DFT results

With HSE06 hybrid DFT, we obtain for orthorhombic Ba3 O9 Ti2 Zr1 [Pmm2, orthorhombic] (at 8 GPa) a calculated smallest valence-to-conduction band gap at the same k-point of 3.952 eV.
Calculations on orthorhombic Fe1 Mn2 Pt1 [Pmmm, orthorhombic] with DFT (PBE) (remark: not the ground state) yield a mean density of states in a window of roughly ±0.2 eV centred on EF of 1.410 states/eV per atom, an average Fermi velocity of 2.526 10⁵ m/s and a largest atomic spin magnetic moment of 0.000 μ_B.
With r2SCAN meta-GGA, we obtain for a freestanding sheet of lead monoselenide (PbSe) (+1% uniaxial strain in its plane, at right angles to a shortest lattice vector) (remark: without LO-TO splitting) a highest Γ-point phonon frequency of 179 cm-1.
Calculations on monoclinic Si6 Ta1 W1 Zr1 [P2, monoclinic] (-0.75% uniaxial strain along [010]) with DFT (PBEsol) yield a longest W–X distance (X = first-shell neighbor) of 2.830 angstrom and a mean lateral strain ε_lat of 0.140 %.
With r2SCAN meta-GGA, we obtain for monoclinic titanium orthosilicate (TiSiO4) [C2, monoclinic] (+3% uniaxial strain along [001]) a calculated band gap of 4.0 eV.
Calculations on CoNi2B3 [C2/m] (at 3 GPa) with r2SCAN meta-GGA yield a longest B–X distance (X = first-shell neighbor) of 1.807 angstrom and a ΔV/V0 of -1.011 %.
With DFT (PBEsol), we obtain for a sheet of VS2 (+3% uniaxial strain in its plane, at right angles to a shortest lattice vector, other dimensions held) a mean nearest-neighbor separation of 2.341 angstrom, a height difference Δz between the highest and lowest atoms of 2.940 angstrom, a shortest S nearest-neighbour distance of 2.341 angstrom and a longest S–X distance (X = first-shell neighbor) of 2.360 angstrom.
With GFN1-xTB (tight binding), we obtain for monoclinic ordered MoS0.75Se1.25 [Pm, monoclinic] (+0.5% uniaxial strain along [100]) (remark: doubtful: it relaxed to a cell whose proportions differ from the given one's by over 8%) a hole eff. mass (directional harmonic avg.) of 1.180 m_e, an E_strained − E_unstrained of 0.187 meV/atom and a uniaxial tensile stress (negative in compression) of 0.613 GPa.
Calculations on trigonal elemental selenium (+2.4% biaxial strain in the (11-20) plane) with PBE+D3(BJ) yield an E_strained − E_unstrained of 6.186 meV/atom and a mean in-plane normal stress in the tension-positive convention of 1.689 GPa.
With SevenNet-0 (machine-learned potential), we obtain for orthorhombic Mn1 Ni5 Pd1 Pt1 [Pmmm, orthorhombic] (remark: without LO-TO splitting) a highest Γ-point phonon frequency of 260 cm-1.
In the lab, unstrained AgCuS (room-temperature orthorhombic (beta), Cmc21) shows a band gap of 0.9 eV (optical diffuse reflectance). With HSE06 hybrid DFT, we obtain for AgCuS [Cmcm] (-3.6% biaxial strain in the (010) plane, other dimensions held) (remark: doubtful: the step to a band edge, which was taken from another method's bands, may not hold here) a calculated band gap of 0.8 eV.
Calculations on rhombohedral ordered Ge1.5Si1.5N4 [R-3m, rhombohedral] (+1.5% biaxial strain in the (0001) plane) with rSCAN yield a calculated smallest valence-to-conduction band gap at the same k-point of 2.977 eV.
With DFT (PBEsol), we obtain for trigonal C1 N1 Nb1 W1 [P3m1, trigonal] a ρ_calc of 11.90 g/cm3, a mean nearest-neighbor separation of 2.195 angstrom, a cell parameter a of 2.903 angstrom, a lattice parameter c of 5.788 angstrom and an average distance from the W site to its 6 nearest neighbors of 2.187 angstrom.
Calculations on monoclinic ordered ZnS0.75Te0.25 [Cm, monoclinic] (at 8 GPa) with MACE-MPA-0 (machine-learned potential) yield a volume per atom of 20 Å³/atom.
Calculations on cubic RbCdF3 [Pm-3m] (on the lattice of KCdF3) with DFT (PBEsol) yield a frequency of the lowest Γ-point optical mode (negative values denote imaginary frequencies) of 59.71 cm-1.
Calculations on monoclinic ordered InSe0.5S0.5 [Pm, monoclinic] (+1.2% biaxial strain in the (001) plane) with PBE+D3(BJ) yield an E_strained − E_unstrained of 1.937 meV/atom and a mean in-plane normal stress in the tension-positive convention of 0.933 GPa.